Formula  Space group  Case  Method  Remark  Result  experiment
Li6CS  P-6m2  -  SCAN  -  electronic DOS in a window of about ±0.2 eV centered on the Fermi energy 0.090 states/eV per atom  -
Cu3CTe  Amm2  on the lattice of Cu3CSe  GGA-PBE  -  calculated bandgap energy 0.00 eV  -
SbFeO3  P4mm  -  GGA-PBE  not the ground state  maximum spin magnetic moment on a single atom 4.374 Bohr magnetons  -
Rh (metallic rhodium)  -  -  GGA-PBE  -  electronic DOS in a window of about ±0.2 eV centered on the Fermi energy 1.381 states/eV per atom; mean magnitude of the group velocity on the Fermi surface 5.861 10⁵ m/s; G_H 155.4 GPa; Hill Young's modulus E_H 388.4 GPa; elastic stiffness coefficient c11 415.4 GPa; elastic stiffness coefficient c12 180.1 GPa  shear modulus 150 GPa (298 K), Young's modulus 378.54 GPa, C11 413 GPa (fcc, 300 K), C12 194 GPa (single crystal)
Zn3InAlO6  R3m  +1% uniaxial strain along [0001]  GGA-PBEsol  -  lowest zone-centre optic mode frequency (negative when imaginary) 54.38 cm⁻¹  -
TiS2 (titanium(IV) sulfide)  -  atomically thin sheet, on the lattice of TiSe2  WC  -  electron affinity 5.66 eV  -
β-disodium disulfide  -  -1.5% biaxial strain in the (11-20) plane  GGA-PBEsol  -  calculated bandgap energy 1.24 eV  -
Cu2S (cuprous sulfide)  Pn-3m  -  LDA  -  volume 18.7 Å³/atom  Cu2S (P43212): volume 15.02 Å³/atom (diffraction)
wurtzite SiGe  P63mc  -  GGA-PBEsol  -  bulk elastic modulus 81 GPa  -
Pb2TiZrO6  P4/mmm  -  r²SCAN  -  volume 13.3 Å³/atom  -
Ga5AlN6  R3  -  GGA-PBEsol  -  cell parameter a 5.490 Å; c 15.47 Å; density 5.669 g/cm³; average distance from each atom to its closest neighbor 1.923 Å  -
Sc2YAlO6  Cm  -  MACE-MPA-0 (machine-learned potential)  -  G_H 48.22 GPa; Hill Young's modulus E_H 119.7 GPa; ν_H 0.241; polycrystalline longitudinal sound velocity 6.054 km s⁻¹; transverse wave speed c_T in a polycrystalline solid 3.537 km s⁻¹; elastic Debye temperature θ_D 496.6 K  -
Cu9In2Sn  P-3m1  -  r²SCAN  -  volume 13.9 Å³/atom  -
L12 Pt3Ga  -  -  CHGNet 0.3.0 (machine-learned potential)  -  bulk elastic modulus 210 GPa  -
Fe3CoNi8  P2/m  +2.25% uniaxial strain along [001]  GGA-PBE  -  electronic DOS in a window of about ±0.4 eV centered on the Fermi energy 0.829 states/eV per atom; spin polarisation near the Fermi level -56.37 %; maximum spin magnetic moment on a single atom 2.902 Bohr magnetons; E_strained − E_unstrained 3.527 meV atom⁻¹; uniaxial tensile stress (negative in compression) 4.481 GPa  -
ZrTa2C3  P-3m1  -  r²SCAN  -  calculated bandgap energy 0.00 eV  -
W3MoO12  P4/mmm  -  GGA-PBEsol  -  formation energy -2.13 eV/atom  -
RhAl2  Fm-3m  on the lattice of PtAl2  r²SCAN  -  lowest zone-centre optic mode frequency (negative when imaginary) 231.5 cm⁻¹  -
Ga2AlSb3  P63mc  -  GGA-PBE  -  formation energy -0.15 eV/atom  -
Ti3HfSi4  Pmmm  -  PET-OMAD-S (machine-learned potential)  -  formation energy -0.58 eV/atom  -
Ba2TiNbO6  P4/mmm  -  vdW-DF-cx  -  volume 13.2 Å³/atom  -
Ba2ZrTiO6  P4/mmm  -0.75% biaxial strain in the (001) plane  rigid-ion Morse (force field)  -  E_strained − E_unstrained 1.675 meV atom⁻¹; ⟨σ_∥⟩ (tension positive) -2.640 GPa  -
Al2AsSb  P-4m2  -  RPBE+D3  without LO-TO splitting  highest-frequency Γ mode without LO–TO splitting 357 cm⁻¹  -
sulphotsumoite (Bi3Te2S)  -  -2.4% biaxial strain in the (0001) plane  PBE+D3(BJ)  without LO-TO splitting  highest-frequency Γ mode without LO–TO splitting 221 cm⁻¹  -
TiZrCN  P4/mmm  +3% uniaxial strain along [100]  r²SCAN  -  calculated bandgap energy 0.00 eV  -
CdPbSeTe  Pmm2  -  GGA-PBE  -  static k value 12.7  -
Li5TaO5  C2/m  -  LAK  -  formation energy -2.59 eV/atom  -
Sn2SSe  Pmn21  at 2 GPa  GW (G0W0 from PBE)  -  calculated smallest direct gap 1.045 eV  -
LiNbO2 (lithium niobite)  P-3m1  -  SevenNet-l3i5 (machine-learned potential)  -  volume 10.9 Å³/atom  LiNbO2 (P63/mmc): volume 9.66 Å³/atom (diffraction)
TiMoN  R3m  -  LDA  -  volume 11.8 Å³/atom  -
BaSrHf2O6  P4/mmm  -  GGA-PBEsol  doubtful  direction-averaged hole mass m_h (harmonic mean) 1.255 mₑ  -
WMoGeSi3  Amm2  -  GGA-PBEsol  -  volume 13.7 Å³/atom  -